AgCoRu₂(11-20) (space group P3m1, No. 156), 5.4 Å film / GGA-PBEsol (remark: doubtful) / mean NN distance: 2.463 Å / z_max − z_min of the slab's atomic positions: 4.299 Å / shortest interatomic distance: 2.302 Å
Cu₄Pt₃(100) (space group C2/m, No. 12), 15.6 Å film / r2SCAN meta-GGA / mean NN distance: 2.559 Å / z_max − z_min of the slab's atomic positions: 14.69 Å / shortest interatomic distance: 2.522 Å
Pd₂Zn₂Zr(101) (space group P4/mbm, No. 127), 10.6 Å film / GGA-PBEsol / workfunction: 4.1 eV
KNa2CrO4 (space group I-42m), (100) surface, 5.7 Å film / PBEsol+DMFT / largest paramagnetic-state d-shell local moment at long times: 0.950 Bohr magnetons / largest equal-time local magnetic moment of any d shell: 1.766 Bohr magnetons
HfZnZr₄(110) (space group P4/mmm, No. 123), 4.4 Å film / GGA-PBEsol / surface formation energy: 1.6 J/m^2
ReS₅SeW₂ (space group Cm, No. 8) / r²SCAN+D3(BJ) / unit cell dimension a: 16.79 Å / unit-cell parameter b: 3.172 Å / cell length c: 6.456 Å / mass per unit volume: 7.981 g/cm³ / mean NN distance: 2.397 Å / β (conventional cell): 106.3 °
KLi₂LuSb₂ (space group C2/m, No. 12) / HSE06 hybrid DFT / theoretical VBM–CBM gap: 1.1 eV
PtGaSi (space group P4/nmm), (100) surface, 10.2 Å film / r²SCAN+rVV10 / workfunction: 4.9 eV
Sc2Pd5Al (space group Pbam) / r2SCAN meta-GGA / unit cell dimension a: 5.591 Å / unit-cell parameter b: 10.96 Å / cell length c: 4.116 Å
CoTi (space group Pnma, No. 62) / optB88-vdW (remark: doubtful: it includes the strain energy of another functional's geometry) / formation enthalpy: -0.4 eV per atom [expt.: CoTi (Pm-3m): formation enthalpy -82.6 kJ/mol (298 K, direct synthesis calorimetry)]
AgPt₅Zn₆(010) (space group Cmmm, No. 65), 12.0 Å film / r2SCAN meta-GGA / mean NN distance: 2.640 Å / z_max − z_min of the slab's atomic positions: 10.40 Å / shortest interatomic distance: 2.580 Å
Al₂Cu₄Zn₃(10-10) (space group P-3m1, No. 164), 10.8 Å film / r2SCAN meta-GGA / surface formation energy: 1.4 J/m^2